DFT results

| Crystal | Space group | Case | Functional | Remark | Result | experiment |
|---|---|---|---|---|---|---|
| LuAlHfO$_{5}$ | Amm2 | under 2 GPa | r²SCAN | - | longest center-to-vertex distance in the O coordination polyhedron 2.317 Å; volume change -1.172 % | - |
| MnCrP$_{8}$ | C2 | - | PBEsol | - | V/N 14.6 Å3/atom | - |
| SrCaZr$_{2}$O$_{6}$ | P4/mmm | - | rigid-ion Morse (force field) | - | frequency of the lowest Γ-point optical mode (negative values denote imaginary frequencies) -84.71 cm⁻¹ | - |
| ReMoS$_{4}$ | - | 2D slab, +0.8% in-plane uniaxial strain perpendicular to the shortest lattice vector | PBE+rVV10L | - | E$_{vac}$ − E$_{F}$ 4.51 eV | - |
| Cs$_{4}$IrPtF$_{12}$ | P$\bar{3}$m1 | - | PBE | - | formation energy -2.19 eV/atom | - |
| SrHfO3 | P63/mmc | on the lattice of SrTiO3 | AM05 | - | theoretical E$_{g}$ (direct) 3.314 eV | SrHfO3 (Pnma): band gap = 6.1 eV (film, spectroscopic ellipsometry) |
| CuMnSeTe | Cm | - | PBEsol | - | average of the 6 shortest interatomic distances from the Cu site 2.652 Å | - |
| Cs$_{2}$HF | R$\bar{3}$m | +1.2% strain applied along the [0001] axis | HSE06@PBE | - | theoretical E$_{g}$ (direct) 4.430 eV | - |
| NaYMn$_{2}$O$_{6}$ | P$\bar{6}$m2 | - | PBE | - | V/N 11.4 Å3/atom | - |
| wurtzite InN | - | - | PBEsol | without LO-TO splitting | highest phonon wavenumber at q = 0 (without LO–TO splitting) 562 cm⁻¹ | InN (F-43m): highest zone-centre phonon = 457 cm⁻¹ (film, Raman scattering) |
| LuNi$_{2}$B$_{2}$Si | I4/mmm | - | PBEsol | - | volumetric mass density 7.697 g cm⁻³; mean NN distance 2.115 Å; length of lattice vector a 3.888 Å; unit-cell edge length c 9.761 Å; average of the 2 shortest interatomic distances from the Si site 1.982 Å | - |
| MnPtSb | F-43m | - | PBE | - | V/N 20.1 Å3/atom | volume = 19.96 Å³/atom (diffraction) |
| NiAs-type CrSb | P63/mmc | started as P63/mmc | revPBE | - | theoretical E$_{g}$ 0.00 eV | band gap = 0 eV (a metal, no gap) |
| InGa$_{2}$AlO$_{6}$ | Cm | biaxial ε$_{∥}$ = +0.5%, (100) plane | PBE0@PBE | - | theoretical E$_{g}$ (direct) 4.530 eV | - |
| Ta2S5 | Pbam | - | PBEsol | doubtful | static k value 30.7 | - |
| MgAl$_{2}$HfO$_{6}$ | P4/mmm | - | PBEsol | - | theoretical E$_{g}$ 2.13 eV | - |
| Li$_{8}$SiO$_{6}$ | P6$_{3}$cm | - | PBEsol | - | volumetric mass density 2.226 g cm⁻³; mean NN distance 1.841 Å; length of lattice vector a 5.398 Å; unit-cell edge length c 10.62 Å; average of the 4 shortest interatomic distances from the Si site 1.651 Å | a = 5.424, c = 10.626 Å (diffraction) |
| wurtzite AlSb | P63mc | - | PBEsol+D4 | - | theoretical E$_{g}$ 1.01 eV | AlSb (zincblende, F-43m): band gap = 1.62 eV |
| InGa$_{5}$As$_{2}$Sb$_{4}$ | P3m1 | - | LAK | doubtful: it includes the strain energy of another functional's geometry | formation energy -0.32 eV/atom | - |
| W$_{2}$Ti$_{2}$Si$_{3}$Ge | Pmm2 | biaxial ε$_{∥}$ = +1%, (010) plane | PBEsol | - | density of states within about 0.2 eV of the Fermi energy 0.431 states/eV per atom; E(ε) − E(0) 2.236 meV per atom; avg. in-plane stress (+ = tension) 2.449 GPa | - |
| Au$_{2}$ClBr | I4$_{1}$md | (001) plane strained biaxially by -3.6%, remaining dimensions unchanged | PBE | - | mean NN distance 2.355 Å; shortest bond length from Br to its first coordination sphere 2.436 Å; longest center-to-vertex distance in the Br coordination polyhedron 2.436 Å | - |
| CrNbO$_{4}$ | I$\bar{4}$m2 | biaxial ε$_{∥}$ = +2%, (001) plane | PET-OMat-S (machine-learned potential) | - | V/N 12.9 Å3/atom | - |
| Pb$_{2}$SSe | P4/mmm | +3% strain along [001], no Poisson relaxation | PBEsol | - | frequency of the lowest Γ-point optical mode (negative values denote imaginary frequencies) -60.80 cm⁻¹ | - |
| KScNb$_{2}$O$_{6}$ | P4/mmm | - | PBE | - | V/N 12.8 Å3/atom | - |
| Zr$_{6}$Pd$_{6}$NiSi$_{16}$ | Fm$\bar{3}$m | - | PBE | - | formation energy -0.40 eV/atom | - |
| Pb$_{2}$SiGeN$_{4}$ | P3m1 | biaxial ε$_{∥}$ = +1%, (0001) plane | HSE06@PBE | - | theoretical E$_{g}$ 1.50 eV | - |
| PtSeTe | P3m1 | +1.2% strain applied along the [11$\bar{2}$0] axis | PBE | - | density of states within about 0.2 eV of the Fermi energy 0.314 states/eV per atom; E(ε) − E(0) 1.156 meV per atom; uniaxial normal stress (compression negative) 1.264 GPa | - |
| B₄PbZn | #47 | - | PBE | - | density of states within about 0.2 eV of the Fermi energy 0.248 states/eV per atom | - |
| In$_{2}$SeS | P$\bar{6}$m2 | P$\bar{6}$m2 atomic arrangement with 0% mixed pairs | PBE+D3(BJ) | - | volumetric mass density 5.072 g cm⁻³; mean NN distance 2.598 Å; length of lattice vector a 3.957 Å; unit-cell edge length c 32.91 Å | - |
| Mg2CdZn3O6 | P3m1 | -1.2% biaxial strain in the (11-20) plane | rev-vdW-DF2 | - | theoretical E$_{g}$ (direct) 1.377 eV | - |
| WMoS$_{2}$Se$_{2}$ | - | 2D slab, under an in-plane biaxial strain of +1.6% | HSE06 | doubtful | EA 3.88 eV | - |
| SnGeSeTe | Pm | - | r2SCAN+rVV10 | - | V/N 27.9 Å3/atom | - |